Computed values

| formula | symmetry | expt. | functional | result |
|---|---|---|---|---|
| Cu | - | C44 75 GPa (single crystal, 300 K), Poisson's ratio 0.35 (298 K), longitudinal speed of sound 4.76 km/s (293 K, ultrasonic), transverse speed of sound 2.325 km/s (polycrystal, 295 K), Debye temperature 320 K (fcc, 298 K, calorimetric) | GGA-PBEsol | elastic constant C44 91.97 GPa; Poisson's ratio from the Hill-averaged bulk and shear moduli 0.342; aggregate compressional wave velocity VP 5.146 km s⁻¹; transverse wave speed cT in a polycrystalline solid 2.521 km s⁻¹; Debye temperature (elastic) 374.2 K |
| GaAlPSb | P3m1 | - | GGA-PBEsol | elastic constant C44 27.39 GPa |